First-principles data

Br1 Cl1 Cs2 O6 in Cm / WC / theoretical minimum direct band gap 4.001 eV
Ge1 O4 Sn1 in Cmmm, sheared by +1.5% between the [010] and [001] axes / GW (G0W0 from PBE) / theoretical minimum direct band gap 2.092 eV
GaScO3 in P3m1, on the lattice of AlScO3 / GW (G0W0 from PBE) / theoretical minimum direct band gap 3.630 eV
Ga5 N6 Sc1 in P3m1 / r2SCAN / theoretical minimum direct band gap 2.481 eV
Ge3 N8 Si3 in Cc / HSE06@PBE / theoretical minimum direct band gap 5.101 eV
I1 Mg2 P1 in P3m1 / GW (G0W0 from PBE) / theoretical minimum direct band gap 3.081 eV
Cd1 S4 Zn3 in P3m1, sheared by +2.25% between the [0001] and [112̄0] axes / PBE / theoretical minimum direct band gap 1.481 eV [lab value: Cd0.25Zn0.75S (alloy, P63mc): band gap 3.2 eV (film, optical absorption)]
Hf1 Se8 Zr3 in P3̄m1, (0001) biaxial strain, ε = +0.8% / optB86b-vdW (remark: doubtful: the gap is so narrow that the bands may be crossed or inverted) / theoretical minimum direct band gap 0.246 eV
Zn2SSe in R3m, +2.4% uniaxial strain along [0001] / PBE0@PBE / theoretical minimum direct band gap 3.158 eV
KLiNb2O6 in R32 / PBE / theoretical minimum direct band gap 1.795 eV
Ga5 In1 N6 in Cm, (001) biaxial strain, ε = +4.5% / HSE06@PBE / theoretical minimum direct band gap 1.925 eV
Ga2 In1 N3 in R3 / HSE06@PBE / theoretical minimum direct band gap 1.921 eV